Simulation summary

We ran r2SCAN+rVV10 on tetragonal HfGeTe [P4/nmm] and found that its mean specific surface energy of the Wulff polyhedron is 0.62 J/m2, its fraction of the Wulff shape covered by the predominant {hkl} family is 64 %, its Wulff shape flatness is 3.75, its elongation of the equilibrium morphology is 1, its degree of sphericity of the equilibrium crystal habit is 0.70 and its energy of formation of a 5 nm nanocrystal is -0.627 eV/atom.
When a (0001)-oriented trigonal KHf₂As₃ surface [P3̄m1] is calculated with r2SCAN+rVV10, the specific surface energy is 0.69 J/m2.
When rhombohedral MgNiInTaO₆ [R3] is calculated with r2SCAN, the D_calc is 7.09 g/cc, the E_hull (compound itself excluded from the hull) is 39 meV atom⁻¹ and the cohesive energy E_c is 5.76 eV/atom.
We ran HSE06 on orthorhombic LuHf₂O₄N [Cmcm] and found that its magnetic moment per atom is 0.00 μB/atom.
When orthorhombic CdAl₂As₂Te [Cmc2₁] is calculated with r2SCAN, the magnetic moment per atom is 0.00 μB/atom.
When tetragonal PaPdIn₅ [P4/mmm] is calculated with r2SCAN, the calculated E_g is 0.00 eV.
When the (001) surface of Nb3Cd [P4/nmm] is calculated with the study of adsorption in HSE06+D4 (starting from r2SCAN's structures), the energy change on oxygen adsorption using the HSE06 hybrid functional with Grimme's D4 dispersion is -0.15 eV.
We ran r2SCAN on orthorhombic Ba₂Ge [Pnma] and found that its average volume per atom is 39.0 A^3/atom. As measured, it has a volume of 38.42 Å³/atom (diffraction).
When orthorhombic CaBi₂O₅ [Pbca] is calculated with r2SCAN, the elastic shear modulus is 40 GPa and the modulus of elasticity is 104 GPa.
We ran r2SCAN on the (010) surface of HfGa23Al8Sb32 [Imm2] and found that its non-dissociative CH₄ adsorption energy with the r2SCAN functional is -0.06 eV.
We ran r2SCAN+U on cubic Mg₃CoO₄ [I4̄3m] and found that its B_0 is 173 GPa.
We ran r2SCAN+rVV10 on a (310)-oriented cubic RbLaTi₂O₆ surface [Pm3̄m] and found that its specific surface energy is 1.35 J/m2.
We ran r2SCAN on the (011) surface of VO2(M1) [P21/c] and found that its specific surface energy is 0.31 J/m2.
When trigonal Ni₂Pt₇ [P3̄1m] is calculated with r2SCAN, the heat of formation is -0.09 eV/atom.
When rhombohedral Ir₂Si₃S₃ [R3̄] is calculated with r2SCAN, the average volume per atom is 17.0 A^3/atom.
When a (101)-oriented orthorhombic Hf₆MnOs₅ surface [Immm] (nonmagnetic calculation) is calculated with r2SCAN, the specific surface energy is 3.19 J/m2.